CdAgI3 (C2/m) by r2SCAN+D3(BJ) (remark: without LO-TO splitting) → highest zone-center phonon frequency 149 cm-1
GaB2Sb3 (P3m1) by r2SCAN (remark: without LO-TO splitting) → highest zone-center phonon frequency 580 cm-1
PbO2 (Pnnm), 4.5 GPa by LDA (remark: without LO-TO splitting) → highest zone-center phonon frequency 679 cm-1; vs observed: PbO2 (P42/mnm) at ambient pressure: highest zone-centre phonon = 653 cm⁻¹ (Raman)
Co3IrRu2Ta2 (C2/m) by PBEsol (remark: without LO-TO splitting) → highest zone-center phonon frequency 277 cm-1
BSiPN4 (R3), +4.5% isotropic strain within the (10-10) plane by r2SCAN+D4 (remark: without LO-TO splitting) → highest zone-center phonon frequency 1228 cm-1
Hg2Mg3Te5 (R3m) by PBEsol (remark: without LO-TO splitting) → highest zone-center phonon frequency 267 cm-1
LaFe2Si (R-3m) by MACE-MPA-0 (machine-learned potential) (remark: without LO-TO splitting) → highest zone-center phonon frequency 370 cm-1
YAu2Mg2 (I4/mmm) by PET-MAD-S 1.6 (machine-learned potential) (remark: without LO-TO splitting) → highest zone-center phonon frequency 333 cm-1
MoWTiSi6 (Fmm2) by PBEsol (remark: without LO-TO splitting) → highest zone-center phonon frequency 402 cm-1
RuGe2 (C2/m), 15 GPa by PBEsol (remark: without LO-TO splitting) → highest zone-center phonon frequency 377 cm-1
Cd4ScZr3 (I4mm) by HSE06 (remark: without LO-TO splitting) → highest zone-center phonon frequency 234 cm-1
SnTlScBr6 (P312) by r2SCAN (remark: without LO-TO splitting) → highest zone-center phonon frequency 227 cm-1
TlSiP (R3m) by MACE-MPA-0 (machine-learned potential) (remark: without LO-TO splitting) → highest zone-center phonon frequency 417 cm-1
dolomite MgCaC2O6 by HISS (remark: without LO-TO splitting) → highest zone-center phonon frequency 1540 cm-1; vs observed: highest zone-centre phonon = 1441 cm⁻¹ (295 K, Raman)
CsCl-type KH (Pm-3m), +2.4% biaxial strain in (001), no Poisson relaxation by PET-OMat-S+D3(BJ) (machine-learned potential) (remark: without LO-TO splitting) → highest zone-center phonon frequency 410 cm-1
BiSb3S2Te4 (R3m) by PET-OMat-S+D3(BJ) (machine-learned potential) (remark: without LO-TO splitting) → highest zone-center phonon frequency 210 cm-1